First-principles data

compound	space group	system	method	remark	result	measured
tetragonal Pd2Pt2SiGe3	I4mm	-	rSCAN	doubtful: it includes the strain energy of another functional's geometry	formation energy from the elements -0.38 eV per atom	-
(101)-oriented defect stannite zinc indium selenide surface	-	film 5.1 angstroms in thickness	HSE06@PBE	-	calculated E_g (direct) 2.473 eV	ZnIn2Se4 (I-42m): band gap = 1.82 eV (film, 293 K, optical absorption)
cubic BeFeCoSi	F-43m	-	PBEsol	without LO-TO splitting	top zone-centre optical mode 469 cm-1	-
orthorhombic CoNiSi4	Imma	neutral Si vacancy defect (Vac_Si) (next to 1 Co and 3 Ni), 24-atom simulation cell, with respect to the elemental phases	LDA	doubtful: it includes the strain energy of another functional's geometry	energy of formation 2.42 eV	-
delta′-dititanium nitride	-	neutral N vacancy defect (Vac_N), 30 atoms/cell	PBE	-	average outward relaxation of the first-neighbor shell around the defect 0.022 angstrom; largest displacement of a host atom 0.075 angstrom	-
1T-titanium diselenide	-	-	SCAN	doubtful: it includes the strain energy of another functional's geometry	formation energy from the elements -1.24 eV per atom	-
rhombohedral PbAl2SnO6	R3	-	r²SCAN	-	lattice parameter a 5.258 angstrom; c lattice constant 13.67 angstrom; mass density 7.243 g/cm3; average nearest-neighbor distance 1.965 angstrom; average distance d_avg from Al to the 6 nearest atoms 1.963 angstrom	-
rhombohedral InGaTe2	R-3m	-	PBEsol	-	lattice parameter a 4.262 angstrom; c lattice constant 20.48 angstrom	-
Sc2AsPO8	I-4m2	-	PBE	-	cell volume per atom 11.4 A^3/atom	-
tetragonal CdAlGaTe4	I-4	-	PET-OMAD-S (machine-learned potential)	-	isotropic shear modulus μ (Hill approximation) 16.93 GPa; Hill-averaged Young's modulus 42.44 GPa; elastic modulus C11 41.38 GPa; elastic modulus C12 17.38 GPa; elastic modulus C13 24.05 GPa; elastic modulus C33 47.05 GPa	-
MgAg3	-	(111) slab, approx. thickness 7 Å, Ti instead of the outermost Mg	PBEsol	-	work function Φ 4.35 eV	-
orthorhombic magnesium silicon nitride	Pna21	-	LDA	-	mass density 3.197 g/cm3; average nearest-neighbor distance 1.816 angstrom; lattice parameter a 5.246 angstrom; lattice constant b 6.421 angstrom; c lattice constant 4.960 angstrom; average distance d_avg from Si to the 4 nearest atoms 1.744 angstrom	density = 3.14 g/cm³ (ceramic, 300 K), a = 5.271, b = 6.469, c = 4.984 Å (10 K, time-of-flight neutron powder diffraction, on the paper's own axes)